K3PS2Se2 (Fmm2, orthorhombic) by r²SCAN -> bulk modulus 18 GPa
AlInO3 (Cm, monoclinic), -2.25% uniaxial strain along [001] by PBE (remark: doubtful) -> hole mass (harmonic mean over directions) 3.685 m_e
2H beta-gallium selenide by GW (G0W0@PBEsol) -> calculated smallest direct gap 1.731 eV; vs experiment: smallest direct gap 1.97 eV (powder, diffuse reflectance)
rock-salt thallium bromide by PBE -> shear modulus (Hill average) 6.48 GPa, Young's modulus (Hill average) 17.19 GPa, elastic constant C11 34.99 GPa, elastic constant C12 7.10 GPa, elastic constant C44 3.66 GPa; vs experiment: TlBr (Pm-3m): shear modulus 8.9 GPa, Young's modulus 23 GPa
AlB5N6 (R32, rhombohedral), +2% biaxial strain in the (0001) plane by revPBE+D3(BJ) -> mean electron mass 0.98 m_e
AlIn3P3As (Pm, monoclinic) by PBE+D3(BJ) -> calculated smallest direct gap 0.783 eV
NiO8Cl2, isolated sheet, +0.5% biaxial strain in its plane by PBEsol -> largest spin moment on one atom 1.605 μB, energy relative to the unstrained cell -0.106 meV/atom, mean in-plane stress, positive in tension 0.254 N/m
GeSi2C2Sn (Imm2, orthorhombic) by r²SCAN -> volume 14.8 Å³/atom
zinc-blende InP (F-43m), -1.5% biaxial strain in the (001) plane by CHGNet 0.3.0 (machine-learned potential) -> volume 26.2 Å³/atom; vs experiment: unstrained InP (F-43m): volume 25.03 Å³/atom (diffraction)
Al2GaN3 (P3m1, trigonal), +2% biaxial strain in the (11-20) plane, other dimensions held by PBEsol (remark: without LO-TO splitting) -> top optical phonon 733 cm-1
Ca2CuB2O6 (R-3m), at 12 GPa by PBE -> net moment 0.09 μB/atom
pyrite-type zinc diselenide (Pa-3, cubic) by PBE+D3(BJ) -> bulk modulus 67 GPa
ordered PtGe0.25Si0.75 (Pmc21, orthorhombic), +1% uniaxial strain along [010] by PBE -> volume 15.8 Å³/atom
brownmillerite In2Sr2O5 by HSE06@PBE -> calculated smallest direct gap 2.332 eV
ordered W0.125Mo0.875N (P2/m, monoclinic), +1% biaxial strain in the (100) plane by PBE -> lattice constant a 4.922 Å, lattice constant b 2.886 Å, lattice constant c 11.53 Å, density 9.816 g/cm³, mean distance to the nearest neighbour 2.185 Å, shortest distance from Mo to its first shell of neighbours 2.179 Å
Ga6TeS2Se3 (P321, trigonal), -3.6% biaxial strain in the (0001) plane, other dimensions held by PBE+D3(BJ) -> mean in-plane stress, positive in tension -5.030 GPa